- iron distannide [#69], +2% strain applied along the [001] axis: DFT (PBEsol) largest Fe–ligand distance in the first coordination shell 2.782 Å, mean lateral strain ε_lat -0.340 %
- HfSi5N8 [#82]: PBE0@PBE calculated Eg (direct) 5.562 eV
- MnFePt6 [#123], +1% equibiaxial strain in (100): DFT (PBEsol) average volume per atom 14.6 Å3/atom
- chromium nitride [#139], applied [110]–[001] shear of +1.5%: DFT-LDA highest spin magnetic moment among all atomic sites 1.919 μB; vs experiment: unstrained CrN (orthorhombic antiferromagnetic, Pnma): ordered moment = 2.36 μB (for Cr, neutron diffraction)
- Pb2Bi2Se5 [#164], -1% equibiaxial strain in (0001): rev-vdW-DF2 (0001) out-of-plane strain 1.115 %
- gold dioxide [#69], -3% equibiaxial strain in (001): r2SCAN+rVV10 a 2.939 Å, lattice parameter b 6.323 Å, c 9.788 Å, D_calc 8.360 g/cm3, mean nearest-neighbour distance 1.947 Å, shortest O–neighbor distance in the first coordination shell 1.947 Å
- AsAlN2 [P3m1]: optB88-vdW formation enthalpy -0.39 eV/atom
- Hg2CrGe2 [#44]: DFT (PBEsol) a 4.591 Å, lattice parameter b 6.075 Å, c 7.624 Å, D_calc 9.348 g/cm3, mean nearest-neighbour distance 2.645 Å